Computed values

SrP2O4F4 (P4/nbm, #125); r2SCAN+rVV10; formation energy: -2.96 eV per atom
AlLiO2 (Pna2_1, #33); r²SCAN; formation energy: -2.98 eV per atom [measured: AlLiO2 (phase not stated): formation enthalpy = -1190 kJ/mol, or -3.083 eV/atom (298 K)]
RuAuF6 (P-1, #2); r²SCAN; formation energy: -1.61 eV per atom
FeMnBa2O5 (Cc, #9); r²SCAN; formation energy: -2.42 eV per atom
CuMn2LiN (P4/mmm, #123); GGA-PBE; formation energy: -0.21 eV per atom
LiBO2 (Aem2, #39); r²SCAN; formation energy: -2.49 eV per atom [measured: LiBO2 (P21/c): formation enthalpy = -1022 kJ/mol (at 298 K)]
Li2Ca (I4/mmm); r²SCAN; formation energy: 0.01 eV per atom [measured: Li2Ca (P63/mmc): formation enthalpy = -8.1 kJ/mol (by solution calorimetry)]
BaMgZnBi2 (P3m1); r²SCAN; formation energy: -0.62 eV per atom
Ni6MnV (P4/mmm, #123); r2SCAN+rVV10; formation energy: -0.18 eV per atom
AlTiRh2 (P4/mmm, #123); r²SCAN; formation energy: -0.99 eV per atom
Re5Os3Pd4 (R3m), no spin; r²SCAN; formation energy: -0.04 eV per atom
SnThSrTe4 (I2_12_12_1, #24); r2SCAN+rVV10; formation energy: -1.21 eV per atom
NbIn2KS4 (I-42m, #121); r²SCAN; formation energy: -0.93 eV per atom
FeBeO4 (I-4, #82); GGA-PBE; formation energy: -1.37 eV per atom
Bi5ScPr3 (P6_3/mcm, #193); r²SCAN; formation energy: -0.95 eV per atom
Al8Fe4Ce (I4/mmm, #139); r²SCAN; formation energy: -0.36 eV per atom
IrOs2Nb (R-3m, #166), NSP calculation; r²SCAN; formation energy: -0.30 eV per atom
La2Fe5Ni12 (R32); r²SCAN; formation energy: -0.14 eV per atom
K3Au5 (P-6m2); r²SCAN; formation energy: -0.31 eV per atom
Ag2SrLi2 (I4/mmm, #139); r²SCAN; formation energy: -0.14 eV per atom
CrMnMgO4 (C2/c, #15); r2SCAN+U; formation energy: -2.47 eV per atom
PbLi4O4 (Cmcm, #63); GGA-PBEsol; formation energy: -1.63 eV per atom
Na2S (P6_3/mmc, #194); r2SCAN+rVV10; formation energy: -1.19 eV per atom [measured: Na2S (Fm-3m): formation enthalpy = -366.2 kJ/mol (298 K, evaluated thermochemical data)]
Pd5K10Cl24 (P4mm, #99); HSEsol; formation energy: -1.43 eV per atom